Simulation summary

Q: What does r²SCAN give for AlCsSi₂As₄ (space group No. 3)?
A: The formation energy is -0.24 eV atom⁻¹.

Q: What does HSE give for CuLiI₂ (space group No. 122)?
A: The calculated smallest direct gap is 3.72 eV.

Q: What does r²SCAN+rVV10 give for the Sc₃Te₄(0001) surface (space group No. 166)?
A: The WF is 4.92 eV.

Q: What does HSE give for InCuBaS₃ (space group No. 8)?
A: The calculated smallest direct gap is 1.91 eV and the calculated E_gap with SO coupling is 1.90 eV.

Q: What does HSE give for Pb₂Cs₂O₃ (space group No. 2)?
A: The calculated smallest direct gap is 3.18 eV, the calculated E_gap with SO coupling is 3.08 eV, the mass density is 4.97 g/cm³ and the energy relative to the most stable decomposition products is 39 meV per atom.

Q: What does HSE give for HfY₂O₅ (space group No. 62)?
A: The calculated smallest direct gap is 5.29 eV.

Task: estimate the r²SCAN result for Bi₄Pb₃Pd₃ (space group No. 63).
Answer: rigidity modulus 11 GPa and elastic modulus 31 GPa

Task: estimate the r²SCAN result for AuTi₂C (space group No. 129).
Answer: bulk modulus 183 GPa

Task: estimate the HSE result for Ge₂O₃ (space group No. 148).
Answer: calculated smallest direct gap 4.53 eV

Task: estimate the r²SCAN result for the Al₃Pm(01-12) surface (space group No. 166).
Answer: γ_surf 1.21 J/m2

Q: What does HSE give for Bi₄YRb₅Te₂Se₈ (space group No. 166)?
A: The calculated smallest direct gap is 0.67 eV.

Task: estimate the r²SCAN result for the Bi₂O₆S(1 1 1) surface (space group No. 15).
Answer: γ_surf 0.46 J/m2

Q: What does r²SCAN give for Sn₈Tl₃Rb₄CsO₁₂ (space group No. 146)?
A: The total magnetic moment per atom is 0.00 Bohr magnetons per atom.

Task: estimate the HSE result for In₇ZnAg₇EuTe₁₂Se₄ (space group No. 1).
Answer: calculated VBM–CBM gap 1.08 eV

Q: What does r²SCAN+rVV10 give for Hg₂AgCsSi₂Te₆ (space group No. 13)?
A: The V/N is 36.4 Å³/atom.

Task: estimate the r²SCAN result for LaTiSbO6 (space group P312).
Answer: E_b (hydrogenic donor) 66.65 meV, a_B* of a hydrogen-like donor 5.1 Å and static relative permittivity ε_r screening a point charge 21.5

Q: What does r²SCAN give for TlBa6Lu2Ta3O18 (space group P-3)?
A: The formation energy is -3.22 eV atom⁻¹.

Task: estimate the r²SCAN, against HSE06's band edges result for a sodium interstitial (Naᵢ) in beta-BeO.
Answer: E_C − E_D 1.95 eV and trap depth of the deepest defect level, relative to the nearest band edge 1.95 eV

Task: estimate the r²SCAN result for the RhPd₅Te₄(1 1 0) surface (space group No. 5) (remark: on the PdRhTe2 side of (110), S next to Rh, H to Pd and Rh).
Answer: H₂S dissociated-state energy with the fragments next to each other (r2SCAN meta-GGA) -0.68 eV

Task: estimate the r²SCAN+rVV10 result for BiCs₃S₄ (space group No. 62).
Answer: formation energy -1.02 eV atom⁻¹

Q: What does r²SCAN+rVV10 give for Nb₃Ta₄Te₁₄ (space group No. 12)?
A: The rigidity modulus is 26 GPa and the elastic modulus is 65 GPa.

In experiments on Al2Ca3Si3O12 (Ia-3d), the volume is 10.39 Å³/atom (diffraction).
Task: estimate the r²SCAN result for grossular garnet Al₂Ca₃Si₃O₁₂.
Answer: V/N 10.4 Å³/atom

Task: estimate the HSE result for WCaSr₂O₆ (space group No. 14).
Answer: static dielectric constant ε_0 20.7

Q: What does r²SCAN+rVV10 give for Ge₄TeSe₃ (space group No. 31)?
A: The V/N is 24.2 Å³/atom.

Q: What does r²SCAN give for TiHfN₂ (space group No. 194)?
A: The bulk modulus is 266 GPa.

Q: What does r²SCAN+rVV10 give for WSiO₅ (space group No. 15)?
A: The V/N is 12.2 Å³/atom.

Q: What does r²SCAN give for Ir₇Ca₄As₆ (space group No. 229)?
A: The total magnetic moment per atom is 0.00 Bohr magnetons per atom.

Q: What does r²SCAN give for Sc₂ZnSe₄ spinel?
A: The formation energy is -1.64 eV atom⁻¹.

Task: estimate the r²SCAN+rVV10 result for RbCsC₂O₄ (space group No. 62).
Answer: formation energy -1.70 eV atom⁻¹

Task: estimate the r²SCAN result for fergusonite NbSmO₄.
Answer: mass density 6.57 g/cm³ and energy relative to the most stable decomposition products -125 meV per atom

Task: estimate the r²SCAN+rVV10 result for CsLiPt8Cd2In13 (space group P-4m2).
Answer: calculated VBM–CBM gap 0.00 eV

Q: What does r²SCAN give for Ir₄Re (space group No. 87)?
A: The V/N is 14.3 Å³/atom.